Calculated properties

- PdPtFe2 (I4/mmm, #139): LDA near-Fermi-level density of states (DOS, window half-width ≈ 0.2 eV) 0.661 states/eV per atom, mean Fermi velocity ⟨v_F⟩ 4.384 10⁵ m/s, spin polarisation of the electronic states near the Fermi level -42.03 %, largest local magnetic moment (spin contribution) 2.760 Bohr magnetons
- Hf3Se2S4 (P-1, #2): PET-OMAD-S+D3(BJ) (machine-learned potential) cell volume per atom 21.1 Å³ per atom
- SnZrPb2O6 (Cm, #8): LDA (remark: doubtful: it includes the strain energy of another functional's geometry) relative total energy (P4mm phase taken as zero) -9.11 meV/atom
- YLaCO (R3m, #160): PBEsol formation energy -1.62 eV/atom
- LuScMgO4 (Aem2, #39), at 6 GPa: RPBE calculated min. direct gap 3.815 eV
- Ge2SiN4 (Pm, #6), -1% uniaxial strain along [010]: LDA cell volume per atom 11.4 Å³ per atom
- rutile HfO2 (P42/mnm), at 3 GPa: PBE dilatation ΔV/V -1.377 %
- In2Ag2GeS6 (Cc, #9), +1.12% shear strain between [010] and [001]: HSEsol calculated min. direct gap 1.848 eV [experiment: unstrained In2Ag2GeS6 (monoclinic, Cc): band gap = 1.96 eV]
- FePI (Pmn21, #31), +2% uniaxial strain along [010]: PBEsol lowest zone-center optical phonon frequency (negative if imaginary) 108.9 cm^-1
- KLaSn2O6 (Fm-3m): PBE (remark: without LO-TO splitting) top zone-centre optical mode 785 cm^-1
- willemite-II Si3N4, -1% uniaxial strain along [001]: SevenNet-0 (machine-learned potential) elastic strain energy 0.698 meV/atom, tension-positive uniaxial stress -2.278 GPa
- ordered Hf0.5Zr0.5O2 (P21/m, #11), +1.2% biaxial strain in the (010) plane: mBJ calculated min. direct gap 5.357 eV
- PbSiC2 (R3m): LDA (remark: doubtful: it includes the strain energy of another functional's geometry) formation energy 0.85 eV/atom
- Ni3Pd3Rb4S8 (C2, #5): r²SCAN+rVV10 electron effective mass 1.03 m_0
- NbTe2, sheet: PBE average distance from each atom to its closest neighbor 2.809 Å, height difference Δz between the highest and lowest atoms 3.712 Å, lattice parameter a 3.651 Å, mean Nb-site bond distance (CN = 6) 2.809 Å
- vacancy-ordered double perovskite PtK2I6 (Fm-3m, #225): HSE06 calculated min. direct gap 1.191 eV [experiment: PtK2I6 (P4/mnc): optical gap = 1.36 eV (powder)]
- MgGa2As2 (Cmmm), on the lattice of CdGa2As2: PBEsol (remark: doubtful) near-Fermi-level density of states (DOS, window half-width ≈ 0.2 eV) 0.369 states/eV per atom
- TiSrO3 (P4mm, #99), at 15 GPa: r²SCANh calculated min. direct gap 3.546 eV [experiment: TiSrO3 (cubic perovskite, Pm-3m) at ambient pressure: smallest direct gap = 3.77 eV (single crystal, 300 K, spectroscopic ellipsometry)]
- pyrophanite (TiMnO3), -4.5% biaxial strain in the (0001) plane, other dimensions held: PBEsol largest local magnetic moment (spin contribution) 4.019 Bohr magnetons, elastic strain energy 65.16 meV/atom, ⟨σ_∥⟩ (tension positive) -23.46 GPa [experiment: unstrained TiMnO3 (I, R-3): ordered moment = 4.55 μB (for Mn, neutron diffraction)]
- ordered W0.5Mo0.5SeTe (P-6m2, #187), +0.5% biaxial strain in the (0001) plane: LDA electron effective mass 0.47 m_0
- CoNiGeSi (Pmc21), +3% uniaxial strain along [100]: PBEsol near-Fermi-level density of states (DOS, window half-width ≈ 0.2 eV) 0.318 states/eV per atom, elastic strain energy 1.979 meV/atom, tension-positive uniaxial stress 1.219 GPa
- Re2N3F3 (C2, #5), -0.75% uniaxial strain along [001]: PBEsol elastic strain energy 0.378 meV/atom, tension-positive uniaxial stress -1.015 GPa
- ordered W0.5Mo0.5Te2 (P-3m1, #164), +0.8% biaxial strain in the (0001) plane: PBEsol calculated band gap 0.69 eV
- KLiCrCl6 (F-43m): SevenNet-l3i5 (machine-learned potential) (remark: without LO-TO splitting) top zone-centre optical mode 334 cm^-1
- Zn2CdS2Te (P3m1, #156), -0.5% biaxial strain in the (11-20) plane: PET-OMat-S (machine-learned potential) elastic strain energy 0.348 meV/atom, ⟨σ_∥⟩ (tension positive) -0.452 GPa
- Ru2WZr3Si3 (Amm2, #38), +1.5% biaxial strain in the (001) plane: PW91 near-Fermi-level density of states (DOS, window half-width ≈ 0.2 eV) 0.411 states/eV per atom
- Sb4SSe2Te3 (Cm), +2% biaxial strain in the (001) plane: PBE+D3(BJ) lattice parameter a 19.78 Å, unit cell dimension b 4.205 Å, c lattice constant 7.052 Å, ρ 6.067 g/cm3, average distance from each atom to its closest neighbor 2.902 Å, shortest bond length from Se to its first coordination sphere 2.775 Å
- PtNbCs4F12 (P-3m1, #164): PBE ρ 4.500 g/cm3, average distance from each atom to its closest neighbor 2.235 Å, lattice parameter a 6.402 Å, c lattice constant 10.89 Å, mean Nb-site bond distance (CN = 6) 1.942 Å
- Ti4C3N (R-3m): MACE-MPA-0 (machine-learned potential) cell volume per atom 10.0 Å³ per atom
- GaInO3 (R3c, #161), +3% uniaxial strain along [0001]: MACE-MPA-0 (machine-learned potential) cell volume per atom 11.6 Å³ per atom [experiment: unstrained GaInO3 (P63/mmc): volume = 11.42 Å³/atom (diffraction)]
- TaPbSe2S2, sheet: PBE near-Fermi-level density of states (DOS, window half-width ≈ 0.2 eV) 0.428 states/eV per atom
- Nb3Mg (Fm-3m, #225): r²SCAN calculated band gap 0.00 eV